Formula  Symmetry  Case  measured  Theory  Remark  Result
LaGa3Al  I4mm  -  -  GGA-PBEsol  -  bulk modulus 73 GPa
CSi$_{3}$  P$\bar{6}$m2, hexagonal  +2.25% biaxial strain in (0001), no Poisson relaxation  -  GFN1-xTB (tight binding)  without LO-TO splitting  highest zone-center phonon frequency 654 cm⁻¹
Ti5TaAl2C4  P3m1  -  -  r²SCAN+SOC  -  volume 13 Å³ per atom
Sc$_{3}$AlO  Pm$\bar{3}$m, cubic  -  -  r²SCAN  -  formation energy -1.6 eV per atom
ScZrV$_{2}$As$_{2}$  I4mm, tetragonal  -  -  PET-OMAD-S (machine-learned potential)  without LO-TO splitting  highest zone-center phonon frequency 285 cm⁻¹
Rh$_{3}$Ga$_{2}$Al  P4/mmm, tetragonal  -  -  AM05  -  formation energy -0.8 eV per atom
Ba3Ca  I4/mmm  on the lattice of Ba3Sr  -  GGA-PBEsol  doubtful  resistivity from phonons at 300 K (in the basal plane) 113.7 μΩ cm; resistivity from phonons at 300 K (along c) 107.3 μΩ cm; electron-phonon coupling constant λ 0.389; electrons' mean free path at 300 K 3.836 nm
BaCd$_{2}$  Fd$\bar{3}$m, cubic  constrained to the BaIn$_{2}$ lattice  -  HSE  -  theoretical band gap 0.0 eV
K$_{2}$Te  Fm$\bar{3}$m, cubic  +4.5% [001] uniaxial strain  unstrained K2Te (Fm-3m): volume 45.15 Å³/atom (diffraction)  WC  -  volume 46 Å³ per atom
KZnSO$_{4}$F  C2/c, monoclinic  -  -  HSE  -  formation energy -1.9 eV per atom
InGaS$_{2}$  R3m, rhombohedral  constrained to the InGaSe$_{2}$ lattice  -  rVV10  doubtful: the gap is so narrow that the bands may be crossed or inverted  theoretical smallest direct gap 0.149 eV
Na$_{3}$In$_{3}$SeS$_{5}$  P31m, trigonal  P = 2 GPa  -  r²SCAN  -  lowest optical phonon at the zone centre (negative if imaginary) 87.19 cm⁻¹